Crystal  Symmetry  System  Functional  Calculated Eg [eV]  measured
LiMgVO4  I-4, No. 82  -  PBE0  6.31  LiMgVO4 (Cmcm): band gap 3.43 eV (powder, UV-Vis diffuse reflectance)
monoclinic gadolinium oxyorthosilicate  -  -  HSE06  6.50  band gap 5.95 eV
Ba7CaO8  Fm-3m  -  HSE06  3.31  -
Ag6Ge2SiS9  Cc, No. 9  -  HSE06  2.21  -
YCu3O6  I41/a, No. 88  -  HSEsol  2.15  -
Cd5Te4S  R3m, No. 160  -  G0W0 with spin-orbit coupling  1.11  -
LiVMoO6  P-1, No. 2  -  r2SCAN  3.18  -
Zr33PdAu11C30  P-3, No. 147  -  r2SCAN  0.00  -
CaAl2Si2-type BaCd2As2  -  -  HSE06  0.98  band gap 0.4 eV (CaAl2Si2-type trigonal, ceramic, four-probe electrical resistivity versus temperature)
GaNb4S8  R3m, No. 160  -  HSE06  0.63  GaNb4S8 (cubic lacunar spinel, F-43m): band gap 0.13 eV (single crystal, 300 K, infrared reflectivity)
MoZn4In8Sn3Sb16  P-4m2, No. 115  -  r²SCAN+rVV10  0.46  -
Sr3AlO4F  I4/mcm, No. 140  -  HSE06  6.03  -
Ba4Zn4Ge19  R3, No. 146  -  HSE06  0.54  -
Be3Al2Si3As8  P-4, No. 81  nonmagnetic calculation  HSE06  1.66  -
RbAgCuVTe4  Ama2, No. 40  -  HSE06  1.16  -
NaAcTe2  R-3m, No. 166  -  r²SCAN+rVV10  1.92  -
scandium oxysulfide  P63/mmc, No. 194  -  HSE06  3.16  -
TiSi2O6  C2, No. 5  -  HSE06  6.13  -
AgBi8Sc7(BO3)16  P-1, No. 2  -  G0W0 with spin-orbit coupling  2.56  -
BeZnGe2As4  I-42m  -  HSE06  0.49  -
TiV4Ge3  I4/mcm, No. 140  -  r2SCAN  0.00  -
BeAs2O6  C2  -  HSE06  5.33  -
Lu3CuSiS7  P63, No. 173  -  HSE06  3.09  -
SnV2I6  P-3m1, No. 164  -  HSE06  2.81  -